{"compound": "hP12-WB2", "space_group": "P63/mmc", "system": "+0.5% biaxial strain in the (10-10) plane", "method": "PET-MAD-S 1.6 (machine-learned potential)", "volume [Å³ per atom]": 9.2, "observed": "unstrained WB2 (P63/mmc): volume 8.91 Å³/atom (diffraction)"}
{"compound": "CoWP", "space_group": "Pnma", "system": "-1.5% biaxial strain parallel to (001)", "method": "CHGNet 0.3.0 (machine-learned potential)", "remark": "doubtful: it relaxed to a cell whose proportions differ from the given one's by over 8%", "volume [Å³ per atom]": 12.2}
{"compound": "CoCuIn", "space_group": "P3m1", "system": "-0.5% biaxial strain parallel to (0001)", "method": "MACE-MPA-0 (machine-learned potential)", "volume [Å³ per atom]": 14.3}
{"compound": "CuPt-ordered In2PAs", "space_group": "R3m", "system": "-1.5% biaxial strain in the (0001) plane", "method": "GFN1-xTB (tight binding)", "volume [Å³ per atom]": 26.8}
{"compound": "GeSn2N4", "space_group": "Pm", "method": "DFT-PBEsol", "volume [Å³ per atom]": 14.8}
{"compound": "AcN", "space_group": "P6_3mc", "method": "DFT (LDA)", "volume [Å³ per atom]": 23.7}
{"compound": "wurtzite CdSe", "space_group": "P63mc", "method": "LAK", "volume [Å³ per atom]": 30.4, "observed": "volume 28.05 Å³/atom (diffraction)"}
{"compound": "lautite (CuAsS)", "space_group": "Pnma", "system": "+1% biaxial strain in the (010) plane", "method": "DFT (LDA)", "volume [Å³ per atom]": 18.7, "observed": "unstrained CuAsS (Pnma): volume 19.37 Å³/atom (diffraction)"}
{"compound": "Sn5Si7", "space_group": "P3m1", "system": "-1.6% biaxial strain in the (10-10) plane", "method": "DFT (LDA)", "volume [Å³ per atom]": 24.2}
{"compound": "HfZrVN3", "space_group": "Imm2", "system": "+2% biaxial strain in the (001) plane", "method": "DFT-PBEsol", "volume [Å³ per atom]": 11.0}
{"compound": "C40 VSi2", "space_group": "P6_422", "system": "-2.4% strain applied along the [11-20] axis", "method": "DFT-PBEsol", "volume [Å³ per atom]": 12.3, "observed": "unstrained VSi2 (P6422): volume 12.82 Å³/atom (diffraction)"}
{"compound": "HfZr2S6", "space_group": "P-3m1", "system": "-3% biaxial strain parallel to (0001)", "method": "PET-OMat-S+D3(BJ) (machine-learned potential)", "volume [Å³ per atom]": 18.6}
{"compound": "ordered Cd0.5Hg0.5S", "space_group": "P3m1", "system": "+1% strain applied along the [11-20] axis", "method": "DFT-PBEsol", "volume [Å³ per atom]": 25.2}
{"compound": "orthorhombic PdGe", "system": "-2% biaxial strain parallel to (010)", "method": "PET-MAD-S 1.6 (machine-learned potential)", "volume [Å³ per atom]": 16.0, "observed": "unstrained PdGe (Pnma): volume 15.75 Å³/atom (diffraction)"}
{"compound": "calcite-type ScBO3", "system": "+2.4% biaxial strain parallel to (0001)", "method": "DFT (LDA)", "volume [Å³ per atom]": 9.9, "observed": "unstrained ScBO3 (R-3c): volume 9.93 Å³/atom (diffraction)"}
{"compound": "Cu3Au-type MnZn3", "system": "(110)-layered antiferromagnetic order", "method": "DFT-PBE", "volume [Å³ per atom]": 13.9, "observed": "MnZn3 (Pm-3m): volume 14.38 Å³/atom (diffraction)"}